Calculated properties

Q: What does LDA give for tetragonal Zr<sub>2</sub>Fe in #140 (remark: doubtful: it includes the strain energy of another functional's geometry)?
A: The ΔE<sub>f</sub> is -0.24 eV atom⁻¹.

Task: estimate the r2SCAN result for cubic TiV<sub>2</sub> in #227 (+1.5% uniaxial strain along [111]).
Answer: volume per atom 14.8 Å3/atom

Task: estimate the LDA result for trigonal Ge<sub>2</sub>BiAlS<sub>5</sub> in #156 (remark: doubtful: it includes the strain energy of another functional's geometry).
Answer: ΔE<sub>f</sub> -0.55 eV atom⁻¹

Task: estimate the LDA result for monoclinic Sb<sub>2</sub>Ga<sub>3</sub>As<sub>5</sub> in #8 (remark: doubtful: the cells may differ in a second way, such as a distortion that only some of them made, so their differences needn't come from the stated change).
Answer: ΔE<sub>f</sub> -0.08 eV atom⁻¹

Task: estimate the PBE+D3(BJ) result for BiSbTe2 in P3m1 (remark: doubtful: the gap is so narrow that the bands may be crossed or inverted).
Answer: calculated direct gap E<sub>g</sub>,dir 0.053 eV

Q: What does vdW-DF-cx give for monoclinic HfPtSe<sub>4</sub> in #10 (remark: doubtful: the gap is so narrow that the bands may be crossed or inverted)?
A: The calculated direct gap E<sub>g</sub>,dir is 0.438 eV.

Task: estimate the PBEsol result for Sn2Si3Ge5 in Cm (+2.4% biaxial strain in the (100) plane).
Answer: strain energy E<sub>s</sub> 11.78 meV/atom and mean biaxial stress (tension positive) 3.218 GPa

As measured, unstrained MgO (rock-salt, Fm-3m) has a band gap of 8.0 eV (approximate value).
Q: What does PBEsol+D3 give for cubic MgO in #225 (+3% uniaxial strain along [111], other dimensions held)?
A: The calculated band-gap energy is 4.09 eV.

Q: What does SevenNet-0 (machine-learned potential) give for monoclinic HfZr<sub>2</sub>Ti<sub>2</sub>N<sub>5</sub> in #12 (-1% biaxial strain in the (001) plane)?
A: The volume per atom is 11.1 Å3/atom.

Task: estimate the SevenNet-l3i5 (machine-learned potential) result for WMoN2 in Pmm2.
Answer: B<sub>0</sub> 340 GPa

Q: What does PBE give for monoclinic CsRb<sub>4</sub> in #12?
A: The volume per atom is 96.7 Å3/atom.

As measured, unstrained BaFe2S3 (Cmcm) has a band gap of 0.16 eV (Arrhenius fit of resistivity).
Task: estimate the LDA result for orthorhombic BaFe<sub>2</sub>S<sub>3</sub> in #63 (on the lattice of BaFe2Se3).
Answer: calculated band-gap energy 0.00 eV

Q: What does HSE06@PBE give for a nanosheet of MgSn<sub>2</sub>O<sub>3</sub>?
A: The calculated direct gap E<sub>g</sub>,dir is 3.160 eV.

Measurements on unstrained TaCo3 (R-3m) find a volume of 12.21 Å³/atom (diffraction).
Task: estimate the EAM (force field) result for rhombohedral TaCo<sub>3</sub> in #166 (+1.2% biaxial strain in the (0001) plane).
Answer: volume per atom 12.4 Å3/atom

Task: estimate the PBE result for orthorhombic Hf<sub>3</sub>TiO<sub>8</sub> in #38.
Answer: volume per atom 11.0 Å3/atom

Q: What does PET-MAD-S 1.6 (machine-learned potential) give for monoclinic La<sub>2</sub>OSe<sub>2</sub> in #14 (+1.6% biaxial strain in the (001) plane, other dimensions held)?
A: The strain energy E<sub>s</sub> is 5.611 meV/atom and the mean biaxial stress (tension positive) is 2.206 GPa.

Q: What does PET-OMat-S (machine-learned potential) give for monoclinic Fe<sub>2</sub>PdNiB<sub>2</sub> in #8?
A: The lowest zone-centre optic mode frequency (negative when imaginary) is 93.05 cm^-1.

In the lab, MnTe (P63/mmc) at ambient pressure shows a volume of 25.20 Å³/atom (diffraction).
Q: What does LDA give for hexagonal MnTe in #194 (at 3 GPa) (remark: doubtful)?
A: The volume per atom is 16.8 Å3/atom.

Q: What does r2SCAN give for tetragonal Ga<sub>2</sub>AlAs<sub>3</sub> in #119?
A: The volume per atom is 22.8 Å3/atom.

Q: What does HSE03 give for a nanosheet of InSbSeTe<sub>2</sub>?
A: The calculated direct gap E<sub>g</sub>,dir is 1.025 eV.

Q: What does PBE give for orthorhombic Sc<sub>4</sub>Mn<sub>2</sub>Ni<sub>2</sub>Ge<sub>3</sub> in #63?
A: The volume per atom is 17.0 Å3/atom.

Q: What does PBE+D3 give for orthorhombic AuHg<sub>3</sub>O<sub>2</sub> in #51 (on the lattice of TlHg3O2)?
A: The average DOS within approximately ±0.4 eV of the Fermi level is 0.427 states/eV per atom.

Task: estimate the PET-MAD-S 1.6+D3(BJ) (machine-learned potential) result for trigonal Ga<sub>4</sub>TeSe<sub>3</sub> in #164 (+6.75% shear strain between [11-20] and [0001]).
Answer: strain energy E<sub>s</sub> 2.853 meV/atom and shear stress 0.472 GPa

Task: estimate the PET-OMat-S (machine-learned potential) result for rhombohedral TiNbAl<sub>2</sub> in #166 (remark: without LO-TO splitting).
Answer: highest Γ-point phonon frequency 317 cm^-1

Q: What does PBEsol give for In2Al2As3P in R3m?
A: The ρ<sub>calc</sub> is 4.519 g/cm³, the ⟨d<sub>NN</sub>⟩ is 2.465 angstrom, the unit-cell edge length a is 4.124 angstrom, the c-axis lattice parameter is 40.37 angstrom and the average P-site bond length (4 nearest neighbors) is 2.492 angstrom.

Q: What does r2SCAN give for rutile (TiO<sub>2</sub>) (+1.5% biaxial strain in the (001) plane, other dimensions held)?
A: The strain energy E<sub>s</sub> is 6.265 meV/atom and the mean biaxial stress (tension positive) is 6.671 GPa.

Task: estimate the PBE+D3(BJ) result for a nanosheet of Sb<sub>4</sub>Se<sub>3</sub>Te<sub>3</sub> (+4.5% biaxial strain in its plane).
Answer: electron effective mass 0.10 m0

When ZrN (Fm-3m) is measured, the plasma energy is 7.35 eV (film, 295 K, Drude-Lorentz fit to published optical spectra) and the plasma energy is 8.08 eV (film, Drude-Lorentz fit to a published dielectric function).
Q: What does PBE give for ZrN in P63/mmc?
A: The average DOS within approximately ±0.2 eV of the Fermi level is 0.275 states/eV per atom, the Fermi velocity averaged over the Fermi surface is 4.580 10⁵ m/s, the isotropically averaged Drude plasma energy is 5.074 eV, the ab-plane unscreened plasma frequency is 3.511 eV, the Drude plasma energy ħω_p along the c axis is 7.251 eV and the bulk resistivity × MFP, directional mean is 12.81 10⁻¹⁶ Ω m².

Task: estimate the PBE result for Tl5RbCl5Br in Pmmm (-1.6% biaxial strain in the (001) plane).
Answer: electron effective mass 0.37 m0

Q: What does r2SCAN give for huntite-type LaFe<sub>3</sub>B<sub>4</sub>O<sub>12</sub> (+1.5% biaxial strain in the (0001) plane, other dimensions held) (remark: not the ground state)?
A: The total magnetic moment per atom is 0.75 μ_B/atom.

Task: estimate the PBE result for Ga5PAs4 in I-4.
Answer: unit-cell edge length a 9.008 angstrom, c-axis lattice parameter 5.698 angstrom, ρ<sub>calc</sub> 4.879 g/cm³, ⟨d<sub>NN</sub>⟩ 2.441 angstrom, min. As–1NN distance 2.480 angstrom and longest As–neighbour distance in the first coordination sphere 2.488 angstrom

Task: estimate the HSEsol result for a sheet of AlVSe2Te2 (remark: doubtful: this k-mesh is coarse for a metal).
Answer: workfunction 5.45 eV